Calculated properties

compound, space group, case, theory, volume [Å³ per atom], experiment
hexagonal yttrium oxysulfide, "P-3m1, trigonal", +1% (11-20) biaxial strain, PET-OMat-S (machine-learned potential), 16.8, -
AlB2P3, "P-3m1, trigonal", -, PBE+D3(BJ), 15.0, -
AgZn, "P4/mmm, tetragonal", -, PET-MAD-S 1.6 (machine-learned potential), 15.6, AgZn (Pm-3m): volume 15.72 Å³/atom (diffraction)
antiperovskite Cr3GaN, -, -3.6% (001) biaxial strain, GGA-PBEsol, 10.2, -
Al2NP, "R3m, rhombohedral", -, GGA-PBE, 15.3, -
Zn6S5Te, Cm, +2% uniaxial strain along [100], Stillinger-Weber (force field), 21.6, -
HfSSe, "R3m, rhombohedral", -, PBE+D3(BJ), 22.7, -
ordered MgS0.5Se0.5, "P-4m2, tetragonal", -, GGA-PBEsol, 24.3, -
WSSe, "P-3m1, trigonal", -, PET-MAD-S 1.6+D3(BJ) (machine-learned potential), 19.3, -
AgSb2Au, "Cmmm, orthorhombic", -, DFT-LDA, 21.5, -
ordered W0.25Mo0.75N, "P-1, triclinic", -, r²SCAN, 10.0, -
TaWMo2P4, "Amm2, orthorhombic", -1% (001) biaxial strain, r²SCAN, 14.6, -